First-principles data

| formula | symmetry | case | experiment | theory | remark | result |
|---|---|---|---|---|---|---|
| beta-Sn | I41/amd | -3% uniaxial strain along [110] | - | PET-OMat-S (machine-learned potential) | - | energy relative to the unstrained cell 3.861 meV/atom; uniaxial stress, positive in tension -1.491 GPa |
| La3YO | Pm-3m | - | - | HSE06 | - | bulk modulus 52 GPa |
| CaAuCu4 | F-43m, cubic | - | - | PET-MAD-S 1.6 (machine-learned potential) | - | shear modulus (Hill average) 37.80 GPa; Young's modulus (Hill average) 99.07 GPa; elastic constant C11 130.4 GPa; elastic constant C12 65.57 GPa; elastic constant C44 41.86 GPa; Poisson's ratio (Hill average) 0.311 |
| Na4Br2IClF4 | Amm2, orthorhombic | - | - | PBEsol | - | calculated band gap 1.90 eV |
| YIr2B2 | Fddd, orthorhombic | - | - | r2SCAN+SOC | - | formation energy -0.84 eV per atom |
| HfPd4Au | F-43m, cubic | - | - | PBEsol | - | Drude plasma energy (mean over directions) 4.128 eV; resistivity times mean free path, ρλ (mean over directions) 14.54 10⁻¹⁶ Ω m²; Poisson's ratio (Hill average) 0.335; longitudinal speed of sound in a polycrystal 4.596 km/s; transverse speed of sound in a polycrystal 2.290 km/s; elastic Debye temperature 303.2 K |
| HfTaCd | P4/nmm, tetragonal | - | - | r2SCAN | - | volume 20.2 Å³ per atom |
| chalcopyrite magnesium silicon nitride | - | under 10 GPa pressure | - | G0W0+BSE | - | refractive index at 589 nm with excitons 2.084 |
| Ga2AlPAs2 | Cm, monoclinic | - | - | SOGGA11 | - | formation energy -0.42 eV per atom |
| ordered MgS0.8Se0.2 | C2/m, monoclinic | - | - | PBEsol | - | lowest optical phonon at the zone centre (negative if imaginary) 108.4 cm⁻¹; mean electronic relative permittivity 5.756; long-wavelength refractive index (mean over directions) 2.399 |
| SrLu2Se4 | Fd-3m, cubic | - | - | SOGGA | - | electron effective mass 0.45 electron masses |
| NbRu2Mo3 | Amm2, orthorhombic | - | - | PBEsol | - | density of states within about 0.2 eV of the Fermi level 0.820 states/eV per atom; Drude plasma energy (mean over directions) 4.549 eV; resistivity times mean free path, ρλ (mean over directions) 10.03 10⁻¹⁶ Ω m² |
| ZnSe (zinc selenide) | Cm, monoclinic | - | ZnSe (F-43m): volume 22.55 Å³/atom (diffraction) | WC | - | volume 23.0 Å³ per atom |
| In2AlAs2Sb | Imm2, orthorhombic | - | - | PBEsol | - | formation energy -0.18 eV per atom |
| BaCu4As2 | R-3m, rhombohedral | - | - | r2SCAN | - | formation energy -0.40 eV per atom |
| Zr2GaN | R-3m | - | - | PBEsol | - | elastic constant C13 107.8 GPa; elastic constant C33 230.5 GPa; elastic constant C44 89.55 GPa; Poisson's ratio (Hill average) 0.274; longitudinal speed of sound in a polycrystal 6.104 km/s; transverse speed of sound in a polycrystal 3.408 km/s |
| hexagonal close-packed potassium | - | - | - | PBEsol | without LO-TO splitting | highest zone-center phonon 76 cm⁻¹ |
| VMnIrPt | Pmmm, orthorhombic | - | - | r2SCAN | doubtful | magnetic moment 0.55 μB per atom |
| NiCu3 | Pm-3m, cubic | keeping the PtCu3 lattice | - | r2SCAN | - | mean distance to the nearest neighbour 2.605 Å; mean distance from the Ni site to its 12 nearest neighbours 2.605 Å |
| sphalerite (zinc sulfide) | - | (110) in-plane biaxial strain of +2% | unstrained ZnS (F-43m): volume 19.84 Å³/atom (diffraction) | PET-MAD-S 1.6 (machine-learned potential) | - | volume 20.1 Å³ per atom |
| Nb3RuMo4 | P4/mmm | - | - | HSE06 | - | elastic constant C33 407.7 GPa; elastic constant C44 64.48 GPa; Poisson's ratio (Hill average) 0.358; longitudinal speed of sound in a polycrystal 5.986 km/s; transverse speed of sound in a polycrystal 2.817 km/s; elastic Debye temperature 374.8 K |
| BaSrPt2O6 | Amm2 | on the lattice of BaCaPt2O6 | - | r2SCAN | - | mean distance to the nearest neighbour 2.126 Å; mean distance from the Sr site to its 8 nearest neighbours 2.539 Å |
| Cd3STeSe | Cm, monoclinic | - | - | PBEsol | - | shear modulus (Hill average) 15.31 GPa; Young's modulus (Hill average) 41.64 GPa; highest zone-centre vibration of the computed cell 264.9 cm⁻¹; energy of mixing from Cd3STe2 and Cd3SSe2 in the P3m1 structure 3.920 meV/atom; Poisson's ratio (Hill average) 0.360; longitudinal speed of sound in a polycrystal 3.561 km/s |
| CsPd2H | Fd-3m, cubic | - | - | r2SCAN | doubtful | hole mass (harmonic mean over directions) 0.731 m_e |